[PBEsol] rock salt TiN: cell volume per atom = 9 Å3/atom; vs lab value: volume = 9.49 Å³/atom (diffraction)
[r2SCAN] PdTe2, freestanding sheet: lattice constant a = 6.082 Å, lattice constant b = 6.400 Å, average nearest-neighbor distance = 2.607 Å, z_max − z_min of the atomic positions = 1.700 Å, shortest Te–X distance (X in the first shell) = 2.607 Å, longest Te–X distance (X = first-shell neighbor) = 2.781 Å
[rigid-ion Morse (force field)] Sn2GeSiO8 (Cmmm), +1.2% uniaxial strain along [001]: cell volume per atom = 10 Å3/atom
[r²SCAN+rVV10] RbInH4 (I-4m2): harmonic mean of the directional hole effective masses = 0.853 m₀
[PBEsol] HfS2, sheet: CBM depth below vacuum = 5.2 eV
[PBE] ordered Zr0.5Ti0.5O2 (C2/m), under uniaxial strain of +0.8% in the [010] direction: harmonic mean of the directional hole effective masses = 2.703 m₀
[PBEsol] Al3P2As (P3m1), biaxial ε∥ = +1.5%, (10-10) plane: c = 9.741 Å, D_calc = 2.782 g cm⁻³, average nearest-neighbor distance = 2.398 Å, shortest P–X distance (X in the first shell) = 2.391 Å, longest P–X distance (X = first-shell neighbor) = 2.405 Å, strain along the (10-10) plane normal = -1.021 %
[PBEsol] HfPtS2Te2, sheet, +3% uniaxial strain in its plane, at right angles to a shortest lattice vector, other dimensions held: average nearest-neighbor distance = 2.522 Å, z_max − z_min of the atomic positions = 3.218 Å, longest Te–X distance (X = first-shell neighbor) = 2.877 Å
[HSE03] α-FeSO4, under uniaxial strain of -2.4% in the [100] direction: maximum spin magnetic moment on a single atom = 3.722 μ_B; vs lab value: unstrained FeSO4 (CrVO4 type, Cmcm): ordered moment = 4.1 μB (for Fe)
[PBEsol] BaAlGeH (P3m1) (remark: doubtful): static k value = 20
[GW (G0W0 from PBE)] α-quartz BeF2 (P3_121): computed lowest direct bandgap = 13.14 eV
[optB88-vdW] CdCl2 (R-3m), +3% shear strain between [1-100] and [0001]: lowest optical-branch frequency at the BZ center (negative for an imaginary mode) = 127.0 cm^-1
[RPBE] Ga2AlN3 (P3m1), biaxial ε∥ = -0.5%, (0001) plane: computed band gap = 2.6 eV; vs lab value: Ga2AlN3 (alloy, P63mc): band gap = 4.09 eV (film, photoluminescence peak)
[AM05] wurtzite GaN (P6_3mc), (0001) biaxial strain, ε∥ = +2%, ε⊥ = 0: harmonic mean of the directional hole effective masses = 0.348 m₀, E_strained − E_unstrained = 12.53 meV per atom, average in-plane stress (σxx + σyy)/2 (tensile > 0) = 8.156 GPa; vs lab value: unstrained GaN (wurtzite, P63mc): hole mass = 0.8 m_e
[PBEsol] La2ScAlO6 (I4/m), under uniaxial strain of +2% in the [100] direction: c = 7.816 Å, D_calc = 6.181 g cm⁻³, average nearest-neighbor distance = 2.030 Å, shortest O–X distance (X in the first shell) = 1.873 Å, longest O–X distance (X = first-shell neighbor) = 2.088 Å, average Poisson strain = -0.469 %
[r²SCAN+D3(BJ)] SbSI (Pnma): computed lowest direct bandgap = 1.941 eV; vs lab value: smallest direct gap = 1.88 eV (paraelectric, along c, 298 K, E parallel to c, absorption edge)